Within DFT (PBEsol), half-Heusler LuPdSb is found to have a cell volume per atom of 22.2 Å³/atom.
Within EAM (force field), fcc elemental silver (under 10 GPa pressure) is found to have a cell volume per atom of 15.8 Å³/atom. Experiment gives Ag (Fm-3m) at ambient pressure a volume of 17.05 Å³/atom (293 K, diffraction).
tetragonal Nb2W2CN [P4mm] was studied in DFT (PBEsol), where its cell volume per atom equals 12.5 Å³/atom.
Within PET-OMAD-S (machine-learned potential), hexagonal BaAuSb [P6_3/mmc] is found to have a cell volume per atom of 30.1 Å³/atom. Experiment gives it a volume of 30.23 Å³/atom (diffraction).
Within PET-OMAD-S (machine-learned potential), LiRhGa2 [Fm-3m] is found to have a cell volume per atom of 13.4 Å³/atom. In experiments on it, the volume is 13.55 Å³/atom (diffraction).
niccolite (nickel arsenide) (-2% (0001) biaxial strain) was studied in DFT (r2SCAN), where its cell volume per atom equals 13.8 Å³/atom. Experimentally, unstrained NiAs (P63/mmc) has a volume of 14.07 Å³/atom (diffraction).
Within DFT (LDA), rock-salt rubidium chloride is found to have a cell volume per atom of 32.4 Å³/atom. Measurements on it find a volume of 35.60 Å³/atom (diffraction).
orthorhombic NbMo3 [Cmmm] was studied in DFT (PBEsol), where its cell volume per atom equals 15.8 Å³/atom.
tetragonal ordered Sn0.25Si0.75 [P-4m2] was studied in GFN1-xTB (tight binding), where its cell volume per atom equals 24.1 Å³/atom.
Within DFT (PBEsol), YRu2Ge2 [I4/mmm] is found to have a cell volume per atom of 17.3 Å³/atom. When YRu2Ge2 (I4/mmm) is measured, the volume is 17.56 Å³/atom (diffraction).
cubic Ag3Pb [Pm-3m] was studied in LAK, where its cell volume per atom equals 22.7 Å³/atom.
Within DFT (PBE), tetragonal ordered Cs0.5K0.5Cl [P4/mmm] is found to have a cell volume per atom of 39.0 Å³/atom.
Within DFT (PBE), 2H-SiC [P63mc] (+3% biaxial strain in the (0001) plane) is found to have a cell volume per atom of 11.1 Å³/atom. Experimentally, unstrained SiC (P63mc) has a volume of 10.34 Å³/atom (diffraction).
Within DFT (PBEsol), rhombohedral AgBiTe2 (silver bismuth telluride) [R-3m] is found to have a cell volume per atom of 28.1 Å³/atom. Measurements on AgBiTe2 (P-3m1) find a volume of 29.89 Å³/atom (diffraction).
tetragonal GaBP2 [P-4m2] (-1.5% (001) biaxial strain) was studied in PET-MAD-S 1.6 (machine-learned potential), where its cell volume per atom equals 15.3 Å³/atom.
Within DFT (r2SCAN), ZrNbC [R3m] is found to have a cell volume per atom of 15.6 Å³/atom.